Simulation summary

BaCaSb (P4/nmm)
functional: r²SCAN
atomic volume: 37.3 A^3/atom

Hf3Zr3FeSn2 (P-62m)
functional: PET-OMat-S (machine-learned potential)
atomic volume: 21.1 A^3/atom

PtIn2 (Fm-3m)
functional: PBEsol
atomic volume: 21.4 A^3/atom
experiment: volume = 21.48 Å³/atom (diffraction)

La2Ti2O7 (C2/m)
functional: HSE06
atomic volume: 16.5 A^3/atom
experiment: La2Ti2O7 (P21): volume = 12.65 Å³/atom (diffraction)

La3Pd2Ge2 (Immm)
functional: HSE06
atomic volume: 25.5 A^3/atom

HfS2 (Fd-3m)
functional: HSE06
atomic volume: 23.3 A^3/atom

ZrSnSe4 (P21/m)
functional: HSE06+D3
atomic volume: 26.5 A^3/atom

monoclinic ZnAs2
functional: r²SCAN
atomic volume: 23.3 A^3/atom
experiment: volume = 23.29 Å³/atom (diffraction)